DFT results

When a 2D form of MoReS<sub>4</sub> (uniaxial strain ε<sub>yy</sub> = -0.5%, y in-plane and ⊥ shortest lattice vector) is calculated with PET-OMAD-S (machine-learned potential), the strain energy per atom is 0.228 meV/atom and the in-plane uniaxial stress (+ tensile, − compressive) is -0.527 N/m. When ordered Ge<sub>0.625</sub>Si<sub>0.375</sub> in P3m1, no. 156 (4 GPa) is calculated with PET-MAD-S 1.6 (machine-learned potential), the softest optical mode frequency at q = 0 (negative if unstable) is 54.48 cm-1. When MgZnO2 in P3m1 is calculated with PBE, the calculated E<sub>g</sub>^dir is 1.370 eV. In the lab, MgZnO2 (alloy, P63mc) shows a band gap of 4.5 eV (film). When Pt<sub>2</sub>NiAg<sub>2</sub>Cu<sub>7</sub> in Pmmm, no. 47 is calculated with PW91 (remark: doubtful: the average over energy may be far from the value at the Fermi level itself, and can even change the other way), the electronic DOS in a window of about ±0.4 eV centered on the Fermi energy is 0.467 states/eV per atom. We ran PBEsol on alpha-PbO2 in Pbcn (+2% biaxial strain in the (100) plane) and found that its lattice parameter a is 4.951 Å, its b-axis length is 6.047 Å, its c-axis lattice parameter is 5.590 Å, its ρ is 9.492 g cm⁻³, its average distance from each atom to its closest neighbor is 2.154 Å and its minimum distance from Pb to its nearest neighbors is 2.154 Å. In experiments on PbO2 (Pbcn), a = 4.947, b = 5.951, c = 5.497 Å (diffraction, on the paper's own axes). In experiments on unstrained PbO2 (α, columbite, Pbcn), the density is 9.8 g/cm³ (X-ray density). We ran PBEsol on Na6CTe in P-6m2 and found that its V/N is 25.0 Å³ per atom. We ran PBE on 4H-germanium (biaxially strained by -2.4% in the (0001) plane) (remark: without LO-TO splitting) and found that its top zone-centre optical mode is 295 cm-1. Experimentally, unstrained Ge (diamond type, Fd-3m) has a highest zone-centre phonon of 301 cm⁻¹ (Raman scattering). When Pb<sub>3</sub>ZrTi<sub>2</sub>O<sub>9</sub> in Pm, no. 6 is calculated with PBE, the lattice parameter a is 6.082 Å, the b-axis length is 3.948 Å, the c-axis lattice parameter is 9.117 Å, the ρ is 7.337 g cm⁻³, the average distance from each atom to its closest neighbor is 2.021 Å and the conventional unit cell angle β is 99.97 deg.